Calculated properties

With PET-OMAD-S (machine-learned potential), we obtain for chalcopyrite copper gallium telluride an average volume per atom of 26.9 Å3/atom.

Calculations on cubic barium titanate (Pm-3m) (-1.2% uniaxial strain parallel to [110]) with TPSS (remark: doubtful) yield a direction-averaged hole mass mh (harmonic mean) of 1.150 m_0.

With PBE, we obtain for B2 NiGa (Pm-3m) an E_form of -0.36 eV/atom. In experiments on it, the formation enthalpy is -89.7 kJ/mol (give or take 0.02, by high-temperature direct synthesis calorimetry).

Calculations on an isolated sheet of chromium diselenide (CrSe2) (lattice parameters set to VSe2 values) with PBE yield an electronic DOS in a window of about ±0.2 eV centered on the Fermi energy of 0.867 states/eV per atom, an electron spin polarization in an energy window around EF of 86.07 % and a largest single-site spin moment (m_max) of 2.499 Bohr magnetons.

Calculations on GeLi2PbTe4 (I-4) with SevenNet-0+D3(BJ) (machine-learned potential) yield an incompressibility of 26 GPa.

With PBEsol, we obtain for scheelite strontium tungstate (I41/a) a calculated band gap of 4.38 eV.

Calculations on InGaAl2O6 (R3) with PBE (remark: doubtful: it includes the strain energy of another functional's geometry) yield an E_form of -2.25 eV/atom.

With GFN1-xTB (tight binding), we obtain for Ga5InN6 (Cm) ([001] axis strained by +3%, remaining dimensions unchanged) an elastic strain energy of 6.740 meV/atom and a uniaxial normal stress (compression negative) of 5.160 GPa.

With PBE, we obtain for TaIrO4 (Cmmm) (remark: without LO-TO splitting) a highest optical phonon frequency at Γ of 712 1/cm.

Calculations on MoO12W3 (P4) (-3% isotropic strain within the (001) plane) with PET-OMAD-S (machine-learned potential) yield a lowest zone-centre optic mode frequency (negative when imaginary) of -41.25 1/cm.

With LDA (VWN), we obtain for TiMoRu6 (P-6m2) an electronic DOS in a window of about ±0.2 eV centered on the Fermi energy of 1.258 states/eV per atom.

With r2SCAN, we obtain for Ga4NSb3 (P-43m) (remark: doubtful) an electronic DOS in a window of about ±0.2 eV centered on the Fermi energy of 0.368 states/eV per atom.

With PET-MAD-S 1.6 (machine-learned potential), we obtain for C2GeTi (P63mc) a Hill shear modulus of 79.21 GPa, a Hill Young's modulus EH of 204.2 GPa, an elastic stiffness constant C11 of 295.3 GPa, an elastic stiffness constant C12 of 90.12 GPa, an elastic stiffness constant C13 of 108.9 GPa and an elastic stiffness constant C33 of 246.1 GPa.

Calculations on Ge3S5Sn2 (C2/m) with vdW-DF yield an E_form of -0.54 eV/atom.

Calculations on AgKO (F-43m) with MACE-MPA-0 (machine-learned potential) yield an average volume per atom of 19.4 Å3/atom. In the lab, AgKO (I-4m2) shows a volume of 22.20 Å³/atom (diffraction).

With RPBE, we obtain for La3Si2 (P4/mbm) an electronic DOS in a window of about ±0.2 eV centered on the Fermi energy of 1.100 states/eV per atom.

Calculations on MgAg2SiS4 (I-4) (+1.5% biaxial strain in the (001) plane) with PBEsol yield a strain perpendicular to the (001) plane of -2.196 %.

Calculations on V3Te4 (C2/m) with PBEsol yield a magnetization M of 0.29 μB/atom.

With PET-OMat-S (machine-learned potential), we obtain for ZrNbSi2 (Pmc21) an incompressibility of 157 GPa.

Calculations on xenotime-type lanthanum phosphate with MACE-MPA-0+D3(BJ) (machine-learned potential) yield an average volume per atom of 13.7 Å3/atom. In experiments on LaPO4 (P21/c), the volume is 12.74 Å³/atom (diffraction).

Calculations on rock salt indium nitride with PBEsol yield a Hill shear modulus of 104.2 GPa, a Hill Young's modulus EH of 261.6 GPa, an elastic stiffness constant C11 of 286.4 GPa, an elastic stiffness constant C12 of 124.0 GPa and an elastic stiffness constant C44 of 123.1 GPa.

With rVV10, we obtain for CdPbS2 (P4/mmm) (lattice parameters set to SnCdS2 values) an electronic DOS in a window of about ±0.2 eV centered on the Fermi energy of 0.144 states/eV per atom, a Hill shear modulus of 31.44 GPa, a Hill Young's modulus EH of 82.55 GPa, an elastic stiffness constant C11 of 114.2 GPa, an elastic stiffness constant C12 of 73.55 GPa and an elastic stiffness constant C13 of 33.05 GPa.

Calculations on Ni2ZnGe (Fm-3m) (at 1.5 GPa) with PET-OMat-S (machine-learned potential) yield an average volume per atom of 12.1 Å3/atom.

With r2SCAN, we obtain for Fe2Ni (P-3m1) (remark: doubtful: it includes the strain energy of another functional's geometry) an E_form of 0.04 eV/atom.

With PBEsol, we obtain for niobium carbide (NbC) (P63/mmc) an average volume per atom of 11.2 Å3/atom. As measured, NbC (Fm-3m) has a volume of 11.16 Å³/atom (diffraction).

With PBEsol, we obtain for Ge4S5Se2Te (Cm) an electronic DOS in a window of about ±0.4 eV centered on the Fermi energy of 0.315 states/eV per atom.

With r2SCAN, we obtain for MgO4Zn3 (P3m1) an average volume per atom of 11.9 Å3/atom.

With LDA, we obtain for FeH4O4Pt (P2/m) (lattice parameters set to H4FeNiO4 values) an electronic DOS in a window of about ±0.2 eV centered on the Fermi energy of 0.538 states/eV per atom, an electron spin polarization in an energy window around EF of -47.24 % and a largest single-site spin moment (m_max) of 3.601 Bohr magnetons.

With SevenNet-l3i5 (machine-learned potential), we obtain for Ag4InMg3 (R-3m) (-0.5% isotropic strain within the (0001) plane) an elastic strain energy of 0.247 meV/atom and a mean in-plane stress (negative in compression) of -0.425 GPa.

Calculations on Al2BP3 (P3m1) with LDA yield a calculated direct gap Eg,dir of 1.214 eV.

Calculations on Hf3N4Zr (Cmmm) with PET-MAD-S 1.6 (machine-learned potential) (remark: without LO-TO splitting) yield a highest optical phonon frequency at Γ of 526 1/cm.

Calculations on lanthanum ferrite (LaFeO3) (Pm-3m) with PBE yield an electronic DOS in a window of about ±0.2 eV centered on the Fermi energy of 0.487 states/eV per atom, an electron spin polarization in an energy window around EF of -57.56 % and a largest single-site spin moment (m_max) of 2.678 Bohr magnetons. As measured, LaFeO3 (orthorhombic perovskite, Pnma) has an ordered moment of 4.4 μB (for Fe, neutron diffraction).